DFT results

Zn2Al3GaSe8 in R-3m by MACE-MPA-0+D3(BJ) (machine-learned potential) => isotropic aggregate VS 2.502 km s⁻¹, Debye temperature from elastic wave velocities 302.2 K
MoRh2Co in I4/mmm by DFT-PBEsol => K0 278 GPa
Cs2SrMnBr6 in P-3m1, (10-10) facet, film 20.0 angstroms in thickness by HISS => conduction band minimum below the vacuum level 1.51 eV
BaPtZn in P63/mmc, Al substituting for Zn, 25% Al by sX-LDA => density of states N(E) averaged over approximately EF ± 0.4 eV 0.440 states/eV per atom
Sc2IrNi2Pt in C2/m by SOGGA => average volume per atom 14.8 Å3/atom
MgRh4Zn3 in R-3m by PET-MAD-S 1.6 (machine-learned potential) (remark: without LO-TO splitting) => maximum zone-center phonon frequency (no LO-TO splitting) 319 cm⁻¹
Ba2BiNbO6 in C2/c, Ge substituting for Bi, 1 in 4 by r²SCAN+rVV10 => computed max. energy gap near EF 2.071 eV, computed HOMO-LUMO gap 0.568 eV; vs lab value: Ba2BiNbO6 (double perovskite, R-3): band gap = 2.8 eV (film, 300 K, UV-vis-NIR absorption)
Mg3InLa2PtLi in Cm by DFT-r2SCAN => theoretical density 5.687 g/cm^3, mean nearest-neighbour distance 2.826 Å, lattice constant a 9.141 Å, b lattice parameter 16.41 Å, c 5.673 Å, angle β between the conventional lattice vectors a and c 113.6 °